We ran HSE on rhombohedral cuprous chromite (R-3m) and found that its theoretical least direct gap is 3.50 eV. When CuCrO2 (R-3m) is measured, the smallest direct gap is 3.24 eV (powder, 295 K, diffuse reflectance).
When rhombohedral YBi2NiO6 (R3) is calculated with r2SCAN+U, the electron mass (in the ab plane) is 12 m_e.